DFT results

Task: estimate the r²SCAN result for monoclinic Ca8Mg2Au [C2/m, #12].
Answer: volume 34.8 Å³/atom

Q: What does r²SCAN give for orthorhombic Sr3Al2Si3 [Cmcm, #63]?
A: The volume is 25.7 Å³/atom.

Task: estimate the r²SCAN result for orthorhombic Ce3NbO4S3 [Pbam, #55].
Answer: volume 17.9 Å³/atom

Q: What does r²SCAN give for orthorhombic Au2CuGa [Amm2, #38]?
A: The volume is 15.5 Å³/atom.

Task: estimate the r2SCAN+rVV10 result for rhombohedral Li3Tl3HgBr8 [R-3m, #166].
Answer: volume 28.5 Å³/atom

Task: estimate the r2SCAN+rVV10 result for monoclinic CrTa2Te2Se4 [Pc, #7].
Answer: volume 23.6 Å³/atom

Q: What does r2SCAN+rVV10 give for orthorhombic Ba3CaTe4 [Cmmm, #65]?
A: The volume is 40.4 Å³/atom.

Q: What does r²SCAN give for tetragonal CePS4 [I41/acd, #142]?
A: The volume is 24.7 Å³/atom.

Q: What does r²SCAN give for Hf2Cr4Zn3C3 [C2/c]?
A: The volume is 12.4 Å³/atom.

Task: estimate the r²SCAN result for orthorhombic TaMo5 [Cmmm, #65].
Answer: volume 16.0 Å³/atom

Task: estimate the r²SCAN result for orthorhombic Er2Ru3Ge5 [Ibam, #72].
Answer: volume 17.3 Å³/atom

Q: What does r2SCAN+rVV10 give for PbPo [Fm-3m]?
A: The volume is 36.2 Å³/atom.
When it is measured, the volume is 35.77 Å³/atom (diffraction).

Task: estimate the r2SCAN+rVV10 result for orthorhombic AuCl5 [Cmcm, #63].
Answer: volume 27.0 Å³/atom

Task: estimate the r2SCAN+rVV10 result for monoclinic TlSeO2F [P21/m, #11].
Answer: volume 18.8 Å³/atom

Task: estimate the r²SCAN result for trigonal SrTiTeO6 [P-31c, #163].
Answer: volume 13.9 Å³/atom

Task: estimate the r²SCAN result for orthorhombic Sr4CuSn8 [Pmm2, #25].
Answer: volume 30.8 Å³/atom